Q: What does DFT (LDA) give for a sheet of Y2Te2Se (two layers, parallel, Te over Te)?
A: The valence band maximum below the vacuum level is 5.9 eV.

Q: What does DFT (r2SCAN) give for a 2D slab of WSe2?
A: The electron affinity is 3.5 eV.

Q: What does DFT (PBE) give for rhombohedral ScGaAs2 (R3m)?
A: The directionally averaged hole effective mass (harmonic mean) is 0.288 mₑ.

Task: estimate the HSE06@PBE result for tetragonal YAgTe2 (I-42d).
Answer: calculated band-gap energy 2.4 eV

Q: What does PW91 give for Heusler MnCo2Sb (remark: doubtful: it includes the strain energy of another functional's geometry)?
A: The formation energy per atom is -0.1 eV/atom.

Q: What does DFT (r2SCAN) give for a 2D slab of TiSSe (parallel bilayer, Se-on-Ti stacking)?
A: The DOS near EF (about ±0.2 eV) is 0.193 states/eV per atom.

Q: What does WC give for AlGaB2P4 (P3m1) (1 + 1 superlattice) (remark: doubtful: the gap is so narrow that the bands may be inverted)?
A: The electron band mass is 0.30 mₑ.

Q: What does DFT (PBE) give for trigonal NiCdO2 (P3m1)?
A: The magnetic moment per atom is 0.5 Bohr magnetons per atom.

Q: What does DFT (PBE) give for trigonal NbYBe2SiGe (P3m1) (1/1 superlattice)?
A: The density is 5.432 g/cm³, the mean nearest-neighbour (NN) spacing is 2.390 Å, the a-axis length is 3.766 Å, the c-axis lattice parameter is 7.481 Å, the mean nearest-neighbour (NN) distance of silicon for a coordination number of 3 is 2.177 Å and the mean nearest-neighbour (NN) distance of germanium for a coordination number of 3 is 2.184 Å.

Task: estimate the DFT (PBE) result for anatase HfO2 (I4_1/amd).
Answer: volume per atom 14 Å^3/atom
In experiments on HfO2 (P21/c), the volume is 11.53 Å³/atom (diffraction).

Q: What does DFT (PBE) give for cubic GaN?
A: The electron band mass is 0.14 mₑ.
As measured, GaN (F-43m) has an electron mass of 0.15 m_e (zincblende).

Q: What does DFT (LDA) give for a 2D slab of Hf2N2IBr (bilayer, 180° twist, I on top of N)?
A: The calculated direct gap Eg,dir is 1.831 eV.